Re1 Te4 W1 (No. 187) by optB88-vdW → calculated band gap 0.0 eV
AgHgAsS3 (Cc), +1% biaxial strain in the (001) plane by PET-OMat-S (machine-learned potential) → volume per atom 24 A^3/atom [experiment: unstrained AgHgAsS3 (Cc): volume = 21.86 Å³/atom (diffraction)]
As2 Te3, nanosheet, in-plane εxx = εyy = +0.8% by r²SCAN+D3(BJ) → ionization energy 4.9 eV
Al2 As1 Ga2 P3 (No. 8) by r2SCAN → harmonic average of the effective mass of holes over crystal directions 0.323 m_e
RuPt (P-6m2), -1.5% biaxial strain in the (11-20) plane by PET-OMat-S (machine-learned potential) → E(ε) − E(0) 7.604 meV atom⁻¹, mean biaxial stress (tension positive) -5.403 GPa
Ge1 Ni1 Pt1 Si1 (No. 26) by MACE-MPA-0 (machine-learned potential) → bulk elastic modulus 144 GPa
MgCd2ZnO4 (Amm2) by PBEsol → enthalpy of formation -1.5 eV/atom
Cl3 Mo1, nanosheet, in-plane εxx = εyy = +1.2% by PBE → electron affinity (EA) 4.8 eV
Na2 S6 Te1 V3 (No. 189), shear strain of +3.38% between the [0001] and [11̄00] directions by rev-vdW-DF2 → density of electronic states g(E) within roughly 0.4 eV on either side of the Fermi level 0.429 states/eV per atom
As1 Co1 Cr1 (No. 189) by r2SCAN (remark: not the ground state) → calculated band gap 0.0 eV
alpha-Ge₃N₄ by PBEsol → elastic stiffness constant C33 320.4 GPa, elastic stiffness constant C44 84.42 GPa
Ta2Si3C5 (P3m1) by MACE-MPA-0 (machine-learned potential) → elastic stiffness constant C11 318.1 GPa, elastic stiffness constant C12 122.7 GPa, elastic stiffness constant C13 129.8 GPa, elastic stiffness constant C33 363.2 GPa, elastic stiffness constant C44 -68.97 GPa